[MACE-MPA-0 (machine-learned potential)] BaSrZrSnO6 [F-43m], ε_biax = +1.6% in the (001) plane: volume = 15.0 Å³/atom
[PBE] RuIrCu6Al8 [Cmmm], -0.5% [100] uniaxial strain: volume = 13.4 Å³/atom
[PET-MAD-S 1.6+D3(BJ) (machine-learned potential)] wurtzite magnesium telluride [P6_3mc]: volume = 33.2 Å³/atom [expt.: volume = 33.00 Å³/atom (diffraction)]
[r²SCAN] Ti2GeSi3 [P2/c], +2% biaxial strain in the (001) plane: volume = 14.9 Å³/atom
[Tersoff (force field)] Si3C [R3m]: volume = 14.4 Å³/atom
[PBE+D4] trigonal tellurium: volume = 32.0 Å³/atom [expt.: volume = 33.99 Å³/atom (diffraction)]
[PBEsol] V2NbMoO8 [Cmmm]: volume = 10.5 Å³/atom
[PBEsol] ordered Mg0.25Zn0.75O [P3m1], +4.5% [0001] uniaxial strain: volume = 12.1 Å³/atom